Computed values

formula & space group & system & method & remark & result & experimental value \\
\hline
HfIrSn & - & (110) film, about 9 Å thick & DFT (r2SCAN) & - & density of states within about 0.2 eV of the Fermi level 0.874 states/eV per atom & - \\
corundum-type gallium oxide(112̄0) surface & - & 10.0 Å thick layer & DFT (r2SCAN) & - & surface energy 1.69 J/m² & - \\
tetragonal scandium iron aluminum silicide (Sc₂FeAl₄Si₂) & I4/mmm, no. 139 & neutral argon interstitial, 36 atoms per supercell & DFT-PBEsol & doubtful: it relaxed to a cell whose proportions differ from the given one's by over 8% & density of states within about 0.4 eV of the Fermi level 0.425 states/eV per atom & - \\
γ-TeO2 & P212121 & - & r²SCAN+D4 & - & volume 15.4 Å³ per atom & volume = 15.23 Å³/atom (diffraction) \\
tetragonal Ge₄Si₃ & I4̄m2, no. 119 & neutral silicon vacancy (site 3 of 3), 28 atoms per supercell & DFT (r2SCAN) & - & mean outward shift of the defect site's first shell of neighbours -0.049 Å; largest shift of a host atom 0.067 Å & - \\
tetragonal intermetallic Y₂MnPt₃Al₄ & P4̄m2, no. 115 & neutral platinum vacancy (5-fold site), 30 atoms per supercell & PBEsol+DMFT & - & largest lasting moment of a d shell in the paramagnet 3.229 μB; largest instantaneous moment of a d shell 3.438 μB & - \\
monoclinic potassium scandium titanium oxide (KScTi₂O₆) & C2/c, no. 15 & (001) facet, 5.9 Å thick layer & DFT-PBEsol & - & ionization potential 5.84 eV & - \\
orthorhombic intermetallic La₂Y₂PtCu₃ & Pmm2, no. 25 & - & hybrid DFT (HSE06) & - & bulk modulus 63 GPa & - \\
rhombohedral barium strontium telluride (BaSrTe₂) & R3m, no. 160 & (112̄0) facet, 9.4 Å thick layer & r²SCAN+D4 & - & surface energy 0.59 J/m² & - \\
orthorhombic barium nickel silicide (BaNiSi) & Cmce, no. 64 & (001) facet, 15.0 Å thick layer & DFT (r2SCAN) & - & mean distance to the nearest neighbour 2.574 Å; distance between the film's outermost nuclei 13.64 Å; shortest distance between two atoms 2.129 Å & - \\
cubic barium titanium iron oxide (Ba₂TiFeO₆) & Fm3̄m, no. 225 & - & DFT (r2SCAN) & - & lattice constant a 7.941 Å & - \\
Sr2NbN3 & C2/c & - & r²SCAN+D3(BJ)-ATM & - & energy of formation -1.33 eV per atom & - \\